Calculated properties

| crystal | space group | system | lab value | functional | remark | result |
|---|---|---|---|---|---|---|
| K3P | P63/mmc | (0001) surface, 15.2 Å film | - | r2SCAN | - | computed minimum vertical band gap 0.605 eV |
| rhombohedral Bi | R-3m | (0001) surface, 3.9 Å film | Bi (phase not stated): mean surface energy 0.55 J/m² (523 K) | PBE+D3(BJ) | doubtful: it includes the strain energy of another functional's geometry | surface energy per unit area 0.35 J m-2 |
| Cs2HF | R-3m | (11-20) surface, 4.4 Å film | - | PBEsol+D3(BJ) | - | E_vac − E_CBM 0.63 eV |
| (11-20) Ge3Si3C2 surface | P3m1 | film 5.0 angstroms in thickness | - | PBEsol | - | average distance from each atom to its closest neighbor 2.045 angstrom; film thickness measured between the outermost atomic centers 4.639 angstrom; shortest interatomic distance 1.862 angstrom |
| (11-20) HfTaN2 surface | P-6m2 | film 6.0 angstroms in thickness | - | r2SCAN | doubtful: it includes the strain energy of another functional's geometry | surface energy per unit area 2.48 J m-2 |
| titanium ditelluride | R3m | - | - | r2SCAN | - | mean carrier speed at the Fermi energy 2.513 10⁵ m/s |
| InGa2P2Bi | P3m1 | - | - | PBEsol | - | electronic DOS in a window of about ±0.4 eV centered on the Fermi energy 0.099 states/eV per atom |
| (10-10) germanium telluride surface | P63/mmc | film 18.4 angstroms in thickness | GeTe (R3m): work function 4.8 eV (2e+20 carriers per cm³, p-type, from Al-Al2O3-GeTe junction, tunnelling) | r2SCAN | - | work function Φ 4.46 eV |
| β-gallium selenide | P63/mmc | 2D sheet, 1-layer-thick film | GaSe (P63/mmc): band gap 3.5 eV (film, doped, 1 layer, 77 K, scanning tunnelling spectroscopy) | r2SCAN+D3(BJ) | - | computed E_gap 2.55 eV |
| WMo2C3 | P-6m2 | neutral interstitial H, 24-atom cell, μi = μi(pure element) | - | LAK | doubtful: it includes the strain energy of another functional's geometry | energy of formation 0.68 eV |
| MgAg3 | - | (100) film, about 8 Å thick, with Ca for the outermost Mg | - | LDA | doubtful | electronic DOS in a window of about ±0.2 eV centered on the Fermi energy 0.399 states/eV per atom |
| Pb2STe | C2/m | (010) surface, 4.4 Å film | - | HSE06@PBE | - | computed minimum vertical band gap 2.136 eV |